r2SCAN gives TiNi2Zr (Fm-3m) (on the lattice of TiNi2Al) (remark: without LO-TO splitting) a highest-frequency Γ mode without LO–TO splitting of 289 cm^-1.

PBE gives cubic Li₂O (Fm-3m) ([001], [110] shear strain component = +0.75%) (remark: without LO-TO splitting) a highest-frequency Γ mode without LO–TO splitting of 525 cm^-1. In the lab, unstrained Li2O (antifluorite, Fm-3m) shows a highest zone-centre phonon of 520 cm⁻¹ (powder, Raman spectroscopy).

PET-OMAD-S (machine-learned potential) predicts that O3-NaCoO2 (R-3m) (remark: without LO-TO splitting) has a highest-frequency Γ mode without LO–TO splitting of 578 cm^-1. In the lab, NaCoO2 (R-3m) shows a highest zone-centre phonon of 586 cm⁻¹ (powder, Raman scattering).

PBEsol predicts that fergusonite LaNbO4 (C2/c) (remark: without LO-TO splitting) has a highest-frequency Γ mode without LO–TO splitting of 785 cm^-1. When it is measured, the highest zone-centre phonon is 803.4 cm⁻¹ (monoclinic fergusonite, powder, 300 K, Raman spectroscopy).

EAM (force field) gives TiCoCu2 (P4mm) (remark: doubtful: it relaxed to a cell whose proportions differ from the given one's by over 8%; without LO-TO splitting) a highest-frequency Γ mode without LO–TO splitting of 261 cm^-1.

PBEsol predicts that orthorhombic Al₆WTi (Cmmm) (remark: without LO-TO splitting) has a highest-frequency Γ mode without LO–TO splitting of 403 cm^-1.

PET-OMAD-S (machine-learned potential) predicts that rhombohedral LaKS₂ (R-3m) (+3% (0001) biaxial strain) (remark: without LO-TO splitting) has a highest-frequency Γ mode without LO–TO splitting of 208 cm^-1.

PET-MAD-S 1.6 (machine-learned potential) gives trigonal TiHf₂C₃ (P-3m1) (remark: without LO-TO splitting) a highest-frequency Γ mode without LO–TO splitting of 680 cm^-1.